Task: estimate the PBE result for Al₄TaTi(010) (space group Amm2) (7.7 Å thick film).
Answer: N(E) within ~0.2 eV of E_F 0.489 states/eV per atom

Q: What does PET-OMAD-S+D3(BJ) (machine-learned potential) give for Hf-site Ti (site 1 of 3) in Hf₃SSe₅ (space group P3m1) (1 of 12 replaced)?
A: The energy of substitution is 0.86 eV.

Experimentally, bulk SnSe2 (P-3m1) has an optical gap of 1.21 eV (300 K, piezoreflectance).
Task: estimate the HSE06@PBE result for a 2D sheet of CdI2-type SnSe₂ (2-layer-thick film).
Answer: calculated band-gap energy 1.23 eV

Q: What does r2SCANh give for ordered Mg₀.₂₅Cd₀.₂₅Zn₀.₁₂₅Hg₀.₃₇₅Te (space group Cm)?
A: The calculated band-gap energy is 1.35 eV.